DFT results

At the DFT-LDA level, hexagonal Ag1 Cs1 Te1 in P-6m2 (remark: without LO-TO splitting) shows a top zone-centre optical mode of 150 cm^-1.
According to rVV10, rhombohedral Bi1 O3 Y1 in R-3 (remark: without LO-TO splitting) has a top zone-centre optical mode of 521 cm^-1.
At the r2SCAN+D3(BJ) level, monoclinic C2 Hg1 N2 Te2 in P21/c (remark: doubtful: it relaxed to a cell whose proportions differ from the given one's by over 8%; without LO-TO splitting) shows a top zone-centre optical mode of 2183 cm^-1.
According to rVV10, trigonal Hf1 Sn1 Te4 in P3m1 (remark: without LO-TO splitting) has a top zone-centre optical mode of 163 cm^-1.
At the r2SCAN meta-GGA level, tetragonal Sc2 Te1 in I4/mmm (biaxial ε∥ = -3%, (001) plane) (remark: without LO-TO splitting) shows a top zone-centre optical mode of 306 cm^-1.
According to SevenNet-0 (machine-learned potential), orthorhombic Pd2 Pt1 Ti1 in Cmcm (remark: without LO-TO splitting) has a top zone-centre optical mode of 197 cm^-1.
According to DFT (PBEsol), cubic Ca1 Cd1 Na1 Sb1 in F-43m (lattice fixed to that of NaCaCdBi) (remark: without LO-TO splitting) has a top zone-centre optical mode of 155 cm^-1.
At the r2SCAN meta-GGA level, triclinic Cu2 Ge1 Hg1 S1 Se2 Te1 in P1 (remark: without LO-TO splitting) shows a top zone-centre optical mode of 324 cm^-1.
At the DFT (PBEsol) level, orthorhombic Al1 In2 Pd9 in Immm (biaxial ε∥ = +0.8%, (001) plane) (remark: without LO-TO splitting) shows a top zone-centre optical mode of 248 cm^-1.
At the r2SCAN meta-GGA level, hexagonal Li1 Te2 V1 in P63/mmc (biaxial ε∥ = +2%, (0001) plane) (remark: without LO-TO splitting) shows a top zone-centre optical mode of 320 cm^-1.
At the r2SCAN meta-GGA level, antiperovskite Ca3SnO in Pm-3m (biaxial ε∥ = +1.5%, (111) plane) (remark: without LO-TO splitting) shows a top zone-centre optical mode of 287 cm^-1.
At the HSE06 hybrid DFT level, tetragonal Cu1 Hf1 Pd1 Pt1 in I-4m2 (remark: without LO-TO splitting) shows a top zone-centre optical mode of 183 cm^-1.
At the DFT (PBEsol) level, L12 Ni3Ge (remark: without LO-TO splitting) shows a top zone-centre optical mode of 297 cm^-1.
At the DFT (PBEsol) level, monoclinic O7 P2 Te2 in C2/m (remark: without LO-TO splitting) shows a top zone-centre optical mode of 772 cm^-1.
At the MACE-MPA-0 (machine-learned potential) level, CuAsS in P-3m1 (remark: without LO-TO splitting) shows a top zone-centre optical mode of 299 cm^-1.
At the HSE06 hybrid DFT level, trigonal Al1 Co2 Ge2 in P-3m1 (biaxial ε∥ = -2%, (0001) plane) (remark: without LO-TO splitting) shows a top zone-centre optical mode of 385 cm^-1.
According to PET-OMAD-S (machine-learned potential), monoclinic Au3 Bi1 Te4 in C2/m (remark: without LO-TO splitting) has a top zone-centre optical mode of 164 cm^-1.
At the PET-MAD-S 1.6 (machine-learned potential) level, Ca2MgAl3 in R-3m (remark: without LO-TO splitting) shows a top zone-centre optical mode of 333 cm^-1.
According to HSE06 hybrid DFT, HfZr3Au2 in P4mm (remark: without LO-TO splitting) has a top zone-centre optical mode of 218 cm^-1.
At the r2SCAN meta-GGA level, trigonal Al6 As1 N1 P4 in P3m1 (remark: without LO-TO splitting) shows a top zone-centre optical mode of 708 cm^-1.
At the r2SCAN meta-GGA level, Cu3Au-type MnNi3 (biaxial ε∥ = +0.8%, (001) plane) (remark: without LO-TO splitting) shows a top zone-centre optical mode of 297 cm^-1.
At the DFT (PBEsol) level, tetragonal Hf1 N4 Nb2 Ta1 in P4mm (remark: without LO-TO splitting) shows a top zone-centre optical mode of 589 cm^-1.
As measured, Cu3 N1 (cubic anti-ReO3, Pm-3m) has a highest zone-centre phonon of 629.1 cm⁻¹ (film, FTIR reflectivity and transmissivity). According to AM05, hexagonal Cu3 N1 in P6322 (remark: without LO-TO splitting) has a top zone-centre optical mode of 535 cm^-1.
According to r2SCAN meta-GGA, tetragonal Ge2 Lu1 Nb1 O8 in I-4 (remark: without LO-TO splitting) has a top zone-centre optical mode of 794 cm^-1.